MACE-MPA-0 (machine-learned potential) run on tetragonal ordered W0.75Mo0.25O3 [P4] finished: volume = 14 Å³ per atom
DFT (PBEsol) run on B2 FeCo [Pm-3m] finished: net moment = 2.2 μB per atom [measured: net moment = 2.42 μB/atom (at room temperature, by vibrating sample magnetometry, on an annealed powder)]
DFT (PBE) run on rhombohedral HfZr2Nb2O10 (hafnium zirconium niobium oxide) [R-3m], (0001) biaxial strain, ε = -2% finished: strain normal to the (0001) plane = 2.766 %
PET-MAD-S 1.6 (machine-learned potential) run on trigonal Ga1 N2 Sb1 [P3m1] finished: volume = 16 Å³ per atom
MACE-MPA-0 (machine-learned potential) run on orthorhombic ordered Hf0.75Ti0.25B [Cmmm] finished: lowest optical phonon at the zone centre (negative if imaginary) = 106.2 cm⁻¹
PBEsol+D3(BJ) run on trigonal As1 P1 Pb1 Zn1 [P3m1] finished: volume = 24 Å³ per atom
DFT (r2SCAN) run on tetragonal Sr2PbTi3O9 (strontium lead titanium oxide) [P4/mmm], (001) biaxial strain, ε = +0.5% finished: strain normal to the (001) plane = -0.334 %
DFT (PBEsol) run on monoclinic Ru2 S2 Se1 Sn1 [Pc], uniaxial strain ∥ [010]: +2% finished: longest distance from S to its first shell of neighbours = 2.550 Å, mean transverse strain = -0.497 %
DFT (PBEsol) run on IrAuGe2 [Pmn21] finished: density of states within about 0.2 eV of the Fermi level = 0.325 states/eV per atom
DFT (r2SCAN) run on monoclinic Ag3SnP7 (silver tin phosphide) [P2_1/m], (001) biaxial strain, ε = +3% finished: lattice constant a = 6.569 Å, lattice constant b = 11.47 Å, lattice constant c = 6.481 Å, density = 4.744 g/cm³, mean distance to the nearest neighbour = 2.327 Å, shortest distance from Sn to its first shell of neighbours = 2.670 Å [measured: Ag3SnP7 (P21/m): a = 6.36, b = 11.071, c = 6.518 Å (diffraction structure determination, on the paper's own axes)]
DFT (LDA) run on trigonal Al3 As1 P2 [P3m1] finished: lowest optical phonon at the zone centre (negative if imaginary) = 75.96 cm⁻¹, mean electronic relative permittivity = 8.671
MACE-MPA-0 (machine-learned potential) run on orthorhombic ScTaO4 (scandium tantalum oxide) [Cmmm] finished: lowest optical phonon at the zone centre (negative if imaginary) = 16.32 cm⁻¹
DFT (LDA) run on PdFePt2Ni4 [Pmmm] finished: density of states within about 0.2 eV of the Fermi level = 1.268 states/eV per atom, spin polarisation near the Fermi level = -32.58 %, largest spin moment on one atom = 2.709 μB
DFT (PBEsol) run on distorted inverse spinel LiCuVO4 finished: volume = 10 Å³ per atom [measured: volume = 10.29 Å³/atom (diffraction)]
HSE06@PBE run on HfZrO4 [Pc], -0.5% biaxial strain in the (001) plane finished: computed band gap = 6.0 eV
LAK run on SrAl2ZrO6 [R32], on the lattice of BaAl2ZrO6 finished: computed smallest direct gap = 3.947 eV
WC run on NiCu [Cmmm] (remark: doubtful) finished: density of states within about 0.2 eV of the Fermi level = 0.854 states/eV per atom
DFT (r2SCAN) run on monoclinic intermetallic Ir2CoAl3 [C2/m], uniaxial strain ∥ [010]: +2.4% finished: largest spin moment on one atom = 0.924 μB
PET-OMAD-S (machine-learned potential) run on orthorhombic Pb3 S1 Sn3 Te5 [Pmmm], uniaxial strain ∥ [001]: +0.75% finished: energy relative to the unstrained cell = 0.192 meV/atom, uniaxial stress, positive in tension = 0.257 GPa
DFT (PBE) run on Cu2Se [Pn-3m], at 1.5 GPa finished: volume = 24 Å³ per atom [measured: Cu2Se (F-43m) at ambient pressure: volume = 16.60 Å³/atom (diffraction)]
GFN1-xTB (tight binding) run on NbMoS4 [P-6m2], +0.75% uniaxial strain along [11-20] finished: volume = 17 Å³ per atom
DFT (PBE) run on B3 AlSb, at the lattice parameters of GaSb (remark: without LO-TO splitting) finished: top optical phonon = 306 cm⁻¹ [measured: unstrained AlSb (F-43m): highest zone-centre phonon = 319 cm⁻¹ (infrared reststrahlen reflectivity)]
HSE03 run on Cr1 S3 Sb1, freestanding sheet finished: largest spin moment on one atom = 3.261 μB
PW91 run on beta-Si3N4 [P6_3/m], (10-10) biaxial strain, ε = -1% finished: hole mass (harmonic mean over directions) = 1.008 m_e